Simulation summary

MgGa2SiN4 (Pmn21, orthorhombic)
functional: r2SCAN+rVV10
volume: 10.9 Å³ per atom

CdAlBiTe (R3m, rhombohedral)
functional: HSE06+D3
volume: 31.8 Å³ per atom

MgSnTeO6 (P-31c)
functional: r²SCAN
volume: 11.7 Å³ per atom

YHf2N3 (P-3m1, trigonal)
functional: PBEsol
volume: 12.2 Å³ per atom

ErAgTe2 (P-421m, tetragonal)
functional: r2SCAN+rVV10
volume: 28.6 Å³ per atom

Fe11Ti5O24 (P1)
functional: r²SCAN
volume: 10.2 Å³ per atom

Ag2C6H3O4SBr·H2O (P21/c, monoclinic)
functional: r2SCAN+rVV10
volume: 11.8 Å³ per atom
observed: volume 12.79 Å³/atom (295 K, diffraction)

MnPt5 (Cmmm)
functional: r²SCAN
volume: 15.1 Å³ per atom

Pd8ZnSb2 (R-3c, rhombohedral)
functional: r²SCAN
volume: 16.0 Å³ per atom

CaZn2 (Imma, orthorhombic)
functional: r²SCAN
volume: 20.6 Å³ per atom

MnCo7 (Fm-3m, cubic)
functional: r²SCAN
volume: 11.2 Å³ per atom

CsHoSiS4 (P212121, orthorhombic)
functional: r²SCAN
volume: 27.0 Å³ per atom
observed: volume 26.58 Å³/atom (diffraction)

Y2Ni2Cu (Immm, orthorhombic)
functional: PBEsol
volume: 17.3 Å³ per atom

YNi2Si (Pnma, orthorhombic)
functional: PBEsol
volume: 14.8 Å³ per atom

Ga3Tc(NO2)4(NO3)16 (I-4, tetragonal)
functional: r2SCAN+rVV10
volume: 11.9 Å³ per atom

Cs2GaF5 (P4/mmm, tetragonal)
functional: r2SCAN+rVV10
volume: 20.9 Å³ per atom

Hg3Zn2TeSe4 (Imm2, orthorhombic)
functional: r2SCAN+rVV10
volume: 27.1 Å³ per atom

Si2Se (Cmcm, orthorhombic)
functional: r²SCAN
volume: 23.6 Å³ per atom

ordered In0.5Ga0.5Te (P63mc, hexagonal)
functional: r²SCAN
volume: 34.6 Å³ per atom

Ac2SnTe (I41/amd, tetragonal)
functional: r2SCAN+rVV10
volume: 39.0 Å³ per atom

InGaSe3 (P61, hexagonal)
functional: HSE06
volume: 27.6 Å³ per atom

ZrB (R-3m)
functional: r2SCAN+D4
volume: 13.8 Å³ per atom

BiV47N24 (Cm, monoclinic)
functional: r²SCAN
volume: 10.5 Å³ per atom

LaSc7Al24N32 (Cmm2, orthorhombic)
functional: r2SCANh
volume: 11.5 Å³ per atom